First-principles data

Formula, Space group, System, Theory, Remark, Result, measured
C₆H₈N₂O₂, P2₁/c, -1.2% equibiaxial strain in (001), HSE06+D3(BJ), -, volume per atom 9 Å³/atom, "unstrained C6H8N2O2 (P21/c): volume = 9.13 Å³/atom (100 K, diffraction)"
Na₂CdBr₄, Cmmm, "uniaxial [001] strain of -2.25%, laterally clamped", Hartree-Fock, -, median optical transition energy 16.72 eV, -
Nd2MnReSn2, P-4m2, at 3 GPa, PBEsol+DMFT, -, maximum dynamically screened moment of a d shell in the paramagnetic state 3.107 Bohr magnetons; largest instantaneous d-shell moment m_inst 3.348 Bohr magnetons, -
CaIn₂Se₄, P4̄2m, -, PET-OMat-S (machine-learned potential), -, bulk modulus 25 GPa, -
CaGeTe2, P4/mmm, -, WC, -, reciprocal of the direction-averaged inverse hole effective mass 0.129 m₀, -
Mo₃Co₂Cu₃, R32, lattice parameters set to Mo₃Rh₂Cu₃ values, DFT (LDA), -, total magnetic moment per atom 0.0 μ_B/atom, -
Ni₄V₂Ge₅, Ibam, uniaxial [100] strain of +2%, DFT-r2SCAN, -, lattice parameter along the a axis 7.121 Å; lattice parameter b 16.90 Å; c 5.021 Å; ρ_calc 7.693 g/cm^3; mean nearest-neighbor separation 2.395 Å; d_min(Ge–first shell) 2.331 Å, -
La₄ZnAg₂Ga, R3m, "R3m chemical order, 25% hetero-pairs", DFT-r2SCAN, -, calculated bandgap energy 0.0 eV, -
Ca₂N, R3̄m, -, rVV10, -, calculated bandgap energy 0.0 eV, -
CoPd, R-3m, at 6 GPa, DFT (LDA), -, DOS within ~0.2 eV of EF 1.067 states/eV per atom; Fermi-surface average of vF 3.638 10⁵ m/s; near-EF spin polarization -72.02 %; highest spin moment of any atom 1.826 Bohr magnetons; magnetocrystalline anisotropy energy (positive for an easy axis) 0.127 meV atom⁻¹; magneto-crystalline anisotropy energy (MAE) per volume (positive values favour an easy axis) 1.635 MJ/m³, "CoPd (phase not stated) at ambient pressure: ordered moment = 2 μB (for Co, neutron diffraction)"
ordered Si₀.₅Sn₀.₅, P3̄m1, -, DFT-HSE06, -, ρ_calc 4.517 g/cm^3; mean nearest-neighbor separation 2.533 Å; lattice parameter along the a axis 4.238 Å; c 13.88 Å; mean Sn-site bond distance (CN = 4) 2.628 Å, -
D024 TiPt₃, -, -, DFT-r2SCAN, -, lattice parameter along the a axis 5.556 Å; c 9.047 Å; ρ_calc 17.39 g/cm^3; mean nearest-neighbor separation 2.773 Å; d_min(Pt–first shell) 2.772 Å; distance from platinum to the furthest atom in its first coordination sphere 2.780 Å, "a = 5.52, c = 9.029 Å (D0_24, Ni3Ti type)"
ScAuSn, Pnma, -, AM05, doubtful: it includes the strain energy of another functional's geometry, relative energy vs. the P6̄2m polymorph 6.25 meV atom⁻¹, -
Y8Te3, R-3m, -, optB88-vdW, -, DOS within ~0.4 eV of EF 1.189 states/eV per atom, -
Nb₇Ge, Pm3̄, -, PET-OMat-S (machine-learned potential), -, lowest optical phonon frequency at Γ (imaginary shown as negative) 106.0 cm^-1, -
Ru₅Co₂, C2/m, 120° spin spiral, DFT-r2SCAN, -, calculated bandgap energy 0.0 eV, -
BaPtO3, Cmcm, -, DFT-HSE06, -, calculated smallest valence-to-conduction band gap at the same k-point 2.434 eV, -
VNb₇, P4/mmm, -, GFN1-xTB (tight binding), without LO-TO splitting, top zone-centre optical mode 213 cm^-1, -
Zr5TaSi4, P4/m, -, DFT-PBEsol, -, DOS within ~0.2 eV of EF 0.624 states/eV per atom, -
FeCu₂Au, R3̄m, -, vdW-DF-cx, -, total magnetic moment per atom 0.7 μ_B/atom, -
LaNi₂Si₂N, P4/mmm, -, DFT-HSE06, -, calculated bandgap energy 0.0 eV, -
TaTcIrAl, P4/nmm, -, optB88-vdW, doubtful, DOS within ~0.4 eV of EF 0.277 states/eV per atom, -
Ba3GeAlSn2, Imm2, -, HISS, -, DOS within ~0.2 eV of EF 0.446 states/eV per atom, -
ordered Sr₀.₇₅Ca₀.₂₅ZrO₃, P4̄2m, -, DFT-r2SCAN, -, formation enthalpy -3.6 eV atom⁻¹, -